With r²SCAN+rVV10 with HSE06 band edges, we obtain for Zr on Sc's site in ScPSe3S (P-1) (remark: further charges may be stable) an ε(+1/0) − Ev of 1.42 eV and an Ec − ε(+1/0) of 0.58 eV.
With DFT-r2SCAN, we obtain for a (110)-oriented PdGe2 surface (No. 225) (outermost layer PdGe2, subsurface PdGe2) an isotropic part of the surface stress tensor (positive for tension) of 2.9 N/m.
With r²SCAN with HSE06 band edges, we obtain for the N(O) defect in La2Si2O7 (lanthanum pyrosilicate) (No. 12) (site 2c at 0 0 0.5, in the growth that favours it most) an energy of defect formation with the Fermi level at the gap centre of 1.45 eV.
Calculations on a dilute Ga solute in Ba2In (No. 62) with DFT-r2SCAN (remark: it replaces In) yield a solution energy at the solubility limit of 0.16 eV and a solute-induced volume change of -4.7 Å³ per solute atom.
With DFT-r2SCAN, we obtain for the (101) surface of W3Mo (Immm) (ending in half a plane of Mo over W) a surface energy per unit area of 3.92 J/m².
Calculations on the S(O) defect in paralaurionite (lead chloride hydroxide) with r²SCAN+rVV10 with HSE06 band edges yield a free-to-bound emission linewidth at room temperature (electron capture in charge state +1) of 0.65 eV.
Calculations on the F(i) defect in AgSbF6 (silver(I) hexafluoroantimonate) (No. 206) with r²SCAN with HSE06 band edges (remark: further charges may be stable; From another starting structure this defect rearranged the whole cell, so a lower form exists, its energies are upper limits, and its levels may be wrong) yield a zero-phonon energy for electron capture at a centre of charge 0 of 1.94 eV, a dFC (electron capture, initial charge state 0) of 1.31 eV, an average phonon energy ⟨ħω⟩ for electron trapping at a defect of charge 0 of 46 meV and a classical ΔEb for nonradiative electron capture at charge 0 of 0.08 eV.
With r²SCAN+rVV10, we obtain for a self-trapped electron in YAuS2 (No. 166) (remark: no self-trapped carrier was found) a polaron stabilization energy of 0.00 eV.
Calculations on the neutral V(Sb) defect in ScSb3S6 (No. 11) (site 2e at 0.57 0.25 0.16, Sb-rich) with r²SCAN+rVV10 yield an E_form of 1.79 eV.
With r²SCAN with HSE06 band edges, we obtain for N on S's site in Rb2Cu2TiS4 (P42/mcm) (in the growth that favours it most) an energy of defect formation with the Fermi level at the gap centre of 2.41 eV.
Calculations on a self-trapped hole in Ag2CdSnSe3S (No. 8) with r²SCAN+rVV10 (remark: no self-trapped carrier was found) yield a polaron stabilization energy of 0.00 eV.
With DFT-HSE06, we obtain for N on Se's site in 1T-HfSe2 (P-3m1) an ε(0/-1) − Ev of 0.01 eV and an Ec − ε(0/-1) of 1.16 eV.
As measured, Al (fcc, Fm-3m) has a work function of 4.25 eV ((111) face). With DFT-r2SCAN, we obtain for a (111)-oriented body-centered cubic aluminium surface (outermost layer a half-occupied layer of Al, subsurface Al) a WF of 4.18 eV.
With DFT-r2SCAN, we obtain for a (100)-oriented YNiGe surface (No. 62) (outermost layer Y, subsurface NiGe) an isotropic part of the surface stress tensor (positive for tension) of 1.4 N/m.
Calculations on a (011)-oriented CuBSeS surface (No. 24) (outermost layer S, subsurface B, from the bulk band edges) with DFT-r2SCAN yield a VBM depth below vacuum of 5.52 eV.
With r²SCAN+rVV10 with HSE06 band edges, we obtain for the V(Te) defect in ZrOTe (No. 129) (in the growth that favours it most) (remark: further charges may be stable) a formation energy E_f of the defect with charge +2 for a Fermi level at the top of the valence band of -0.05 eV and a formation energy E_f of the defect with charge 0 for a Fermi level at the top of the valence band of 1.77 eV.
Calculations on the F(O) defect in Pb2NbO2(SeO3)2Cl (No. 4) (site 2a at 0.33 0.51 0.76, in the growth that favours it most) with r²SCAN with HSE06 band edges (remark: further charges may be stable) yield a formation energy E_f of the defect with charge +1 for a Fermi level at the top of the valence band of -1.79 eV.
Calculations on a (110)-oriented MgPd2Cu surface (No. 225) (outermost layer MgPd2Cu, subsurface MgPd2Cu) with DFT-r2SCAN yield a surface energy per unit area of 1.42 J/m².
Calculations on Ta on Ga's site in ZnInGaO4 (R3m) with r²SCAN with HSE06 band edges (remark: further charges may be stable) yield an ε(+2/+1) − Ev of 2.90 eV, an Ec − ε(+2/+1) of 0.11 eV and an Ec − ε(+1/0) of 0.03 eV.
With r²SCAN with HSE06 band edges, we obtain for the Cr(Ga) defect in monoclinic gallium sesquioxide (site 4i at 0.34 0 0.19) a free-to-bound emission linewidth at room temperature (electron capture in charge state +1) of 0.64 eV.
Calculations on the K(Ba) defect in Ba2LaTaO6 (No. 12) with DD-RSH-CAM yield an ε(+1/-1) − Ev of 1.79 eV and an Ec − ε(+1/-1) of 4.52 eV.
Calculations on the Cl(O) defect in wolframite indium orthotantalate (No. 13) (site 4g at 0.24 0.12 0.6) with r²SCAN with HSE06 band edges yield a photoluminescence linewidth at room temperature for recombination of a valence-band hole with the defect in charge state 0 of 0.67 eV.
Calculations on a (11-1)-oriented DyNi2B2 surface (No. 15) (outermost layer Dy, subsurface Ni) with DFT-r2SCAN yield an isotropic part of the surface stress tensor (positive for tension) of 1.6 N/m.
With r²SCAN with HSE06 band edges, we obtain for the H(i) defect in LN-type zinc tin trioxide (in the growth that favours it most) an energy of defect formation with the Fermi level at the gap centre of -0.37 eV.